Calculated properties

compound & space group & case & experimental value & theory & result \\
\hline
Nb6Pt3Cu2Ni & C2/m & - & - & PET-OMat-S (machine-learned potential) & G_Hill 77.66 GPa; Hill-averaged Young's modulus 204.7 GPa; maximum zone-centre vibrational frequency of the computational cell 251.5 cm⁻¹; ΔH_mix relative to Nb2PtNi (P4/mmm) and Nb2PtCu (P4/mmm) -0.387 meV/atom; ν (Hill average) 0.318; speed of sound (longitudinal, polycrystalline) 4.989 km s⁻¹ \\
HKS & P21/m, #11 & (001) biaxial strain, ε = +2.4% & - & GGA-PBEsol & lowest zone-centre optic mode frequency (negative when imaginary) 47.04 cm⁻¹; relative permittivity εr (electronic contribution, averaged over directions) 2.917; directionally averaged long-wavelength refractive index 1.708 \\
rock-salt NbC & Fm-3m & - & volume 11.16 Å³/atom (diffraction) & vdW-DF3-opt1 & volume per atom 11.1 A^3/atom \\
strontium calcium magnesium selenide (SrCaMgSe3) & C2/c, #15 & - & - & GGA-PBEsol & directional harmonic mean hole mass ⟨1/mh*⟩⁻¹ 0.386 m₀; G_Hill 31.62 GPa; Hill-averaged Young's modulus 78.82 GPa; maximum zone-centre vibrational frequency of the computational cell 247.9 cm⁻¹; ν (Hill average) 0.246; speed of sound (longitudinal, polycrystalline) 4.685 km s⁻¹ \\